DFT results

Calculations on Na3AsS4 (Pmn21) with r²SCANh+SOC yield a theoretical direct band gap of 3.409 eV. Calculations on BaTeF<sub>6</sub> (C2/m, #12) with HSE06 (remark: doubtful) yield a theoretical direct band gap of 5.655 eV, a direction-averaged hole mass m<sub>h</sub> (harmonic mean) of 1.030 m0, an arithmetic mean of the Voigt and Reuss shear moduli of 13.41 GPa, a Hill-averaged Young's modulus of 36.12 GPa, a Poisson's ratio (Voigt–Reuss–Hill average) of 0.346 and a v<sub>L</sub> (polycrystal) of 4.302 km s⁻¹. Calculations on AgNbO<sub>3</sub> (P4mm, #99) with PBEsol yield a theoretical direct band gap of 1.626 eV. In the lab, AgNbO3 (Pbcm) shows a band gap of 2.8 eV (polycrystal, UV-vis absorption). Calculations on In<sub>6</sub>AsSb<sub>5</sub> (Pmm2, #25) with HSE06 yield a theoretical direct band gap of 0.173 eV.